DFT results

crystal; space group; case; experiment; theory; remark; result
Al2NaS3I; Cm; with the lattice vectors of AgAl2S3I; -; mTASK; -; calculated band-gap energy 4.18 eV
GaCuPdBa; R3m; -; -; HSE12s; -; average volume per atom 23.9 A^3/atom
CdCu2SiO4; C2/m; with the lattice vectors of Cu2ZnSiO4; -; DFT (PBEsol); without LO-TO splitting; highest Γ-point phonon frequency 822 cm^-1
SnSc2As; R-3m; -; -; DFT (PBEsol); -; average volume per atom 22.0 A^3/atom
CuGe2Sb3; Imm2; -; -; DFT (PBEsol); -; enthalpy of formation 0.11 eV atom⁻¹
Si4C3Ge; I-42m; -; -; PET-MAD-S 1.6 (machine-learned potential); -; enthalpy of formation 0.10 eV atom⁻¹
Ge8SiC; Imm2; biaxially strained by -3.6% in the (001) plane, cell otherwise fixed; -; r2SCAN meta-GGA; -; lowest Γ-point phonon frequency excluding acoustic modes (imaginary reported as negative) 59.47 cm^-1
InCuPdHf; F-43m; (110) in-plane biaxial strain of +3%; -; r2SCAN meta-GGA; -; "average DOS within approximately ±0.2 eV of the Fermi level 0.386 states/eV per atom; avg. Fermi velocity vF 5.271 10⁵ m/s; E(ε) − E(0) 19.45 meV atom⁻¹; average in-plane stress (tensile positive) 5.945 GPa"
Al3Nb5; Cmmm; with the lattice vectors of Nb5In3; -; DFT (PBEsol); without LO-TO splitting; highest Γ-point phonon frequency 270 cm^-1
NaGaSe2O8; C2/m; on the lattice of AgGaSe2O8; -; DFT (PBEsol); -; static dielectric constant 9.2
Ga2SnSiSe2; R3m; -; -; rVV10; -; "G_Hill 17.92 GPa; Hill-averaged Young's modulus 46.00 GPa; elastic stiffness c11 79.83 GPa; elastic stiffness c12 26.88 GPa; elastic stiffness c13 17.48 GPa; elastic stiffness c33 47.90 GPa"
AlBN2; P-4m2; at 4 GPa; -; PBEsol on HSE06 bands + spin-orbit coupling; -; "300 K electron mobility averaged over x, y and z 467.2 cm²/Vs; electron mobility perpendicular to the c axis at room temperature 466.3 cm²/Vs; μn (∥ c, T = 300 K) 468.8 cm²/Vs"
InGaAl3P5; Imm2; -0.5% biaxial strain in the (001) plane; -; DFT (PBEsol); -; average volume per atom 21.2 A^3/atom
MnAlF5; Immm; -; MnAlF5 (Cmcm): volume 12.03 Å³/atom (diffraction); WC; -; average volume per atom 12.3 A^3/atom
AuPt2Y2; Immm; -; -; optB88-vdW; -; average volume per atom 21.5 A^3/atom
PdTlRbF3Br; Pm; (001) in-plane biaxial strain of -1%; -; DFT (PBEsol); without LO-TO splitting; highest Γ-point phonon frequency 504 cm^-1
AuRhLa2; R3m; -; -; WC; -; enthalpy of formation -0.63 eV atom⁻¹
GaLi2; Cmcm; uniaxial [010] strain of -2%; -; DFT (PBEsol); -; "average DOS within approximately ±0.2 eV of the Fermi level 0.235 states/eV per atom; E(ε) − E(0) 0.918 meV atom⁻¹; axial stress under uniaxial loading (tensile positive) -1.049 GPa"
AlBr2; C2/m; on the lattice of GaBr2; -; HSE06+BSE; -; "Eb (lowest direct exciton) 1.016 eV; energy of the first bright exciton 3.606 eV; n(589 nm) with excitonic effects 2.007"
Pb2HgS3; Cmcm; -; -; HSE06 hybrid DFT; -; enthalpy of formation -0.39 eV atom⁻¹
AgCu4Y; F-43m; -; -; DFT (PBEsol); -; "average DOS within approximately ±0.2 eV of the Fermi level 0.578 states/eV per atom; G_Hill 42.23 GPa; Hill-averaged Young's modulus 113.9 GPa; elastic stiffness c11 181.9 GPa; elastic stiffness c12 97.28 GPa; elastic stiffness c44 42.17 GPa"
NbWSSe3; P3m1; at 2 GPa; -; GFN1-xTB (tight binding); -; average volume per atom 17.2 A^3/atom
GaIrSc2; Fm-3m; -; -; r2SCAN meta-GGA; -; "elastic stiffness c44 66.87 GPa; Poisson's ratio (Hill) 0.322; isotropic aggregate VP 4.892 km s⁻¹; transverse elastic wave velocity in the polycrystal 2.508 km s⁻¹; Debye temperature from elastic constants 321.4 K"
CdHgSTe; R3m; -2.4% biaxial strain in the (10-10) plane; -; MACE-MPA-0 (machine-learned potential); -; lowest Γ-point phonon frequency excluding acoustic modes (imaginary reported as negative) 18.25 cm^-1